compound, symmetry, case, expt., method, result
Sn4Ge3Si5, #8, at 2 GPa, -, DFT-PBEsol, lattice constant a 10.03 Å; lattice constant b 4.100 Å; lattice constant c 15.86 Å; density 4.471 g/cm³; mean distance to the nearest neighbour 2.445 Å; shortest distance from Si to its first shell of neighbours 2.390 Å
PbZrBa2O6, #225, (111)-plane biaxial strain: -1.5%, -, DFT-r2SCAN, lattice constant a 8.438 Å; density 7.400 g/cm³; mean distance to the nearest neighbour 2.257 Å; shortest distance from Ba to its first shell of neighbours 2.957 Å; longest distance from Ba to its first shell of neighbours 3.016 Å; strain normal to the (111) plane 1.179 %
wurtzite InN, P63mc, at 3 GPa, "InN (hexagonal, P63mc) at ambient pressure: density = 6.88 g/cm³ (298 K); InN (wurtzite, P63mc) at ambient pressure: a = 3.545, c = 5.703 Å (298 K)", DFT-PBEsol, lattice constant a 3.513 Å; lattice constant c 5.672 Å; density 7.058 g/cm³; mean distance to the nearest neighbour 2.141 Å; shortest distance from N to its first shell of neighbours 2.141 Å; longest distance from N to its first shell of neighbours 2.150 Å
orthorhombic manganese phosphide, -, -, "a = 5.26, b = 3.173, c = 5.916 Å (diffraction, on the paper's own axes), density = 5.776 g/cm³ (X-ray)", DFT-PBE, lattice constant a 5.186 Å; lattice constant b 3.155 Å; lattice constant c 5.841 Å; density 5.971 g/cm³; mean distance to the nearest neighbour 2.262 Å; shortest distance from P to its first shell of neighbours 2.262 Å
GeP2Te4, I-4m2, at 3 GPa, -, DFT-PBEsol, lattice constant a 5.533 Å; lattice constant c 11.07 Å; density 6.322 g/cm³; mean distance to the nearest neighbour 2.740 Å; mean distance from the P site to its 6 nearest neighbours 2.756 Å
TmEu2Zn4Ge4, Immm, -, -, PBE+U, lattice constant a 4.549 Å; lattice constant b 6.813 Å; lattice constant c 14.56 Å
Ni6PdFe, #123, (001)-plane biaxial strain: +3%, -, DFT-PBEsol, lattice constant a 3.648 Å; lattice constant c 6.788 Å; density 9.457 g/cm³; mean distance to the nearest neighbour 2.466 Å; shortest distance from Ni to its first shell of neighbours 2.439 Å; longest distance from Ni to its first shell of neighbours 2.579 Å
tantalum nickel sulfide, -, 2D slab, -, DFT-PBEsol, lattice constant a 3.357 Å; lattice constant b 14.96 Å; mean distance to the nearest neighbour 2.328 Å; height between the outermost atoms 4.093 Å